First-principles data

* Mn3NiP2 in Pmc21: Meep, on r2SCAN dense-line contrast of the mask 96.7 %, mask-induced best-focus difference between two pitches 5.5 nm
* In5As3S3 in Cm: r2SCAN+rVV10 with the gap of HSE06, with independent particles largest principal value of the long-wavelength refractive index n∞ 2.87, single-oscillator energy E0 4.0 eV
* (1 0 0)-oriented MgGaAlTe4 surface in I-4: DFT-r2SCAN VBM depth below vacuum 5.60 eV
* Mn7Fe in Im-3m: DFT-r2SCAN rigidity modulus 59 GPa, Young modulus 146 GPa
* Y2Bi in I4/mmm: r2SCAN+rVV10 incompressibility 56 GPa
* rock-salt barium telluride: DFT-r2SCAN ΔHf -2.12 eV per atom; vs observed: formation enthalpy = -64.4 kcal/mol, or -1.4 eV/atom (298 K)
* Sr3Rh2 in Cmmm: G₀W₀@r2SCAN G0W0 electron lifetime at 2 eV 3.4 fs, G0W0 electron inelastic scattering length at 2 eV 1.2 nm, G0W0 electron inelastic scattering length at 5 eV 0.4 nm, G0W0 quasiparticle lifetime of holes 2 eV below the Fermi level 2.4 fs, hot-hole inelastic mean free path λh at 2 eV from one-shot GW 0.5 nm
* ScNi4As2 in P42/mnm: DFT-r2SCAN electron-phonon resistivity at 300 K along the direction of highest conductivity 21.65 μΩ·cm
* Al2GeTe in I-42d: Boltzmann equation in r2SCAN relative coherence contribution to the lattice thermal conductivity at 300 K (BTE, r2SCAN) 1.00 %, ratio of maximum to minimum directional lattice thermal conductivity at 300 K from the Boltzmann transport equation with the r2SCAN functional 1.07, κ_lat along the lowest-conductivity axis (T = 300 K, BTE, r²SCAN) 21.44 W/m·K, mean relative phonon linewidth at 300 K (r2SCAN) 0.7 %, directionally averaged lattice contribution to the thermal conductivity at 300 K (DFT, r2SCAN) 22.42 W/m·K
* Ni2Se3 in P-31c: r2SCAN+rVV10 degree of current spin polarization (negative when minority-spin dominated) 10 %, r.m.s. velocity on the Fermi surface 3.31 10⁵ m/s, smallest principal plasma frequency 2.40 eV, resistivity–mean free path product 26.1 10⁻¹⁶ Ω m², resistivity times electron mean free path along the axis where the product is smallest 19.3 10⁻¹⁶ Ω m², ρ0λ along the worst transport axis 31.6 10⁻¹⁶ Ω m²
* InAsTe3 in P21/m: r2SCANh computed bandgap 0.34 eV
* AgMg2GaTe4 in I-42m: DFT-r2SCAN mean atomic volume 32.2 Å³ per atom
* Ba5Bi3O in I4/mcm: DFT-HSE06 mean atomic volume 39.0 Å³ per atom
* rankinite (tricalcium disilicate), (1 1 -1)-oriented surface: DFT-r2SCAN surface energy per unit area 0.96 J/m^2
* BaGa2B2O7 in Cmcm: DFT-HSE06 mean atomic volume 12.5 Å³ per atom; vs observed: volume = 12.36 Å³/atom (diffraction)
* (2 1 1)-oriented Pt4Au5 surface in I4/mmm: r2SCAN+rVV10 surface energy per unit area 1.80 J/m^2
* AgIn2AsSe2 in I-4m2: DFT-HSE06 computed bandgap 0.51 eV
* Nb3W in Fm-3m: phonons alone in r2SCAN, at 300 K mean free path of conduction electrons at 300 K with the r2SCAN meta-GGA 5.0 nm
* Ca2PbGe2 in P4/mbm: DFT-r2SCAN TD-DFT optical penetration depth δp at λ = 30.4 nm 20.2 nm, TD-DFT optical penetration depth δp at λ = 58.4 nm 74.4 nm, TDDFT reflectance at 30.4 nm 0.68 %, TDDFT reflectance at 58.4 nm 0.30 %
* ordered Mg0.8Hg0.2S in R3m: Boltzmann equation in the hybrid HSE06 coherence fraction κC/κL at 300 K (HSE06, BTE) 2.12 %, HSE06 Boltzmann-transport lattice thermal conductivity anisotropy (highest/lowest direction) at 300 K 6.90, lattice thermal conductivity along the least conductive direction at 300 K (BTE, HSE06) 1.60 W/m·K, mode-averaged relative phonon linewidth ⟨Γ/ω⟩ (HSE06 + BTE, 300 K) 1.69 %, orientationally averaged κph at T = 300 K from the BTE with HSE06 force constants 7.88 W/m·K, κl,avg (HSE06, T = 300 K, grain size 20 nm) 3.61 W/m·K
* PdSi in P213: r2SCAN with the coupling to phonons Sommerfeld constant from r2SCAN with any spin-orbit coupling correction included 1.30 mJ/(mol K²)
* AcN in Fm-3m, (100) surface: DFT-r2SCAN surface energy per unit area 0.52 J/m^2
* Li3Sr3Ni4N4 in Immm: DFT (LDA) net magnetic moment μ 0.00 μB/atom
* Ba5Nb3O13 in P63/m: DFT-PBEsol density ρ 4.95 g/cm³, energy above the lowest-energy combination of other phases 97 meV per atom